Simulation summary

Al3GaO4 (C2), -2% biaxial strain in the (001) plane; hybrid DFT (HSE06); V/N: 12.3 Å³/atom
quaternary Heusler MnFeCoGa (F-43m), biaxially strained by -0.75% in the (001) plane; DFT (r2SCAN); V/N: 12.3 Å³/atom
CaPdSnGe (R3m); PET-MAD-S 1.6 (machine-learned potential); V/N: 23.8 Å³/atom
Fe5PtZnNi3 (P4mm); PET-OMat-S (machine-learned potential); V/N: 12.1 Å³/atom
K3NbSe2Te2 (Fmm2); DFT (PBEsol); V/N: 34.6 Å³/atom
Sn3Si13 (R3m); DFT (PBEsol); V/N: 22.5 Å³/atom
Pb2CdS3 (I4/mmm); MACE-MPA-0 (machine-learned potential); V/N: 25.5 Å³/atom
CeY3Rh4P4 (C2), biaxially strained by +2% in the (001) plane; DFT (r2SCAN); V/N: 19.0 Å³/atom
epsilon-Mn, HCP input structure, pressure 10 GPa; CHGNet 0.3.0 (machine-learned potential); V/N: 10.2 Å³/atom [lab value: Mn (I-43m) at ambient pressure: volume = 12.20 Å³/atom (diffraction)]
SnHgS2 (P-3m1); DFT (r2SCAN); V/N: 26.7 Å³/atom
Cd3Hg2Zn3S8 (P3m1), -0.5% uniaxial strain parallel to [0001]; DFT (PBEsol); V/N: 22.8 Å³/atom
Mn3Fe3Co2Ni2 (P4mm), biaxially strained by -0.75% in the (001) plane; SevenNet-l3i5 (machine-learned potential); V/N: 10.9 Å³/atom